[DFT-r2SCAN] Ca3SeC3 (11-20) surface in P-6m2, hexagonal, t_film = 10.1 Å: calculated direct band gap = 0.852 eV
[sX-LDA] Si3Ge2Sn in Cm, monoclinic: calculated direct band gap = 0.674 eV
[HSE06+D3(BJ)] HfZr2S3Te3 in P1, sheet, 3 layers (remark: doubtful): calculated direct band gap = 0.474 eV
[DFT-HSE06] WHfS4 (1 0 0) surface in P2_1, monoclinic, t_film = 11.3 Å (remark: doubtful: the gap is so narrow that the bands may be crossed or inverted): calculated direct band gap = 0.124 eV
[GW (G0W0 from r2SCAN)] GaIn2As2Sb (1 0 0) surface in I-4m2, tetragonal, t_film = 6.4 Å: calculated direct band gap = 1.343 eV
[WC] TlHBr2, (100) slab, with a thickness of about 7 Å, orientation given in the ordered crystal's own axes: calculated direct band gap = 2.740 eV
[GAM] TiCsSeS2 (1 0 0) surface in P-1, triclinic, t_film = 10.8 Å: calculated direct band gap = 0.984 eV
[DFT (LDA)] germanium phosphide in R-3m, rhombohedral, isolated sheet, 3-layer (remark: doubtful: the gap is so narrow that the bands may be crossed or inverted): calculated direct band gap = 1.095 eV [experimental value: bulk GeP (C2/m): band gap = 0.9 eV]
[DFT-r2SCAN] Ga3N2P (11-20) surface in P3m1, trigonal, t_film = 8.5 Å: calculated direct band gap = 0.767 eV
[DFT-HSE06] Ba2NH in P-3m1: calculated direct band gap = 2.440 eV
[DFT (LDA)] TlSe-type thallium indium ditelluride (1 0 1) surface, t_film = 10.8 Å: calculated direct band gap = 0.835 eV
[DFT-HSE06] ZnBeS2, (010) slab, ~12 Å thick ({10-10} of the parent hexagonal lattice), outermost S replaced by Se: calculated direct band gap = 3.807 eV
[DFT-HSE06] InScS2 (11-20) surface in R-3m, rhombohedral, t_film = 3.7 Å: calculated direct band gap = 2.938 eV
[DFT-HSE06] In2CaSr2As4 (1 1 0) surface in C2/m, monoclinic, t_film = 8.1 Å: calculated direct band gap = 0.618 eV
[r2SCAN+D4] CdZnS2 in Cm, (010) surface, 9.8 Å film: calculated direct band gap = 2.352 eV
[rSCAN] Pb2MgSSe2 (0 1 0) surface in Imm2, orthorhombic, t_film = 11.8 Å: calculated direct band gap = 1.620 eV
[DFT-r2SCAN] HgS in P42/mnm, (110) surface, 12.7 Å film: calculated direct band gap = 0.755 eV [experimental value: bulk HgS (P3121): band gap = 2.0 eV (red form)]
[PBE0@PBE] hafnium oxide (1 0 0) surface in P4_2/nmc, tetragonal, t_film = 5.3 Å (remark: doubtful: the cell's symmetry or starting geometry may have kept it from a lower structure): calculated direct band gap = 4.981 eV [experimental value: bulk HfO2 (monoclinic, P21/c): smallest direct gap = 5.61 eV (powder, 300 K, diffuse reflectance)]
[HSE06+D3] LaFAt2 in R3m, rhombohedral, isolated sheet, layer count 1: calculated direct band gap = 3.162 eV
[HISS] AlGaNP (1 1 0) surface in Pmc2_1, orthorhombic, t_film = 9.1 Å: calculated direct band gap = 2.800 eV
[DFT-HSE06] ordered Ga0.8Al0.2P0.6As0.4 (11-20) surface in R3m, rhombohedral, t_film = 3.9 Å: calculated direct band gap = 2.732 eV
[HSEsol] Sc4TiO4Se4 in C2/m: calculated direct band gap = 0.736 eV
[DFT-r2SCAN] RbSrCl2Br in P4/mbm, (100) surface, 3.8 Å film: calculated direct band gap = 4.676 eV
[DFT-HSE06] BaAg2SiS2Te2 in C2, (100) surface, 10.7 Å film: calculated direct band gap = 2.407 eV
[HSEsol] AcHO2 (1 0 0) surface in P2_1/m, monoclinic, t_film = 13.0 Å: calculated direct band gap = 4.509 eV
[DFT-HSE06] ordered K0.5Na0.5HgBr3 (11-20) surface in R-3, rhombohedral, t_film = 3.6 Å: calculated direct band gap = 4.120 eV
[DFT-HSE06] GaHgSbTe (11-20) surface in R3m, rhombohedral, t_film = 11.1 Å: calculated direct band gap = 1.229 eV
[DFT-HSE06] HfCu2S2Se (1 0 0) surface in C2/m, monoclinic, t_film = 9.2 Å: calculated direct band gap = 2.008 eV
[HSE06+D3(BJ)] Sn4HfS9Se in Cm, monoclinic, isolated sheet, layer count 1: calculated direct band gap = 1.865 eV, hole effective mass m_h* harmonically averaged over directions = 0.313 m_0
[sX-LDA] AcCsSSe in R3m, rhombohedral: calculated direct band gap = 3.232 eV
[MS0] SnMg3Se4 in I-42m, tetragonal: calculated direct band gap = 2.017 eV
[DFT-HSE06] AlGaBaTe4, (100) slab, ca. 8 Å thick, in the ordered crystal's own setting, outermost Te sites occupied by Se: calculated direct band gap = 2.802 eV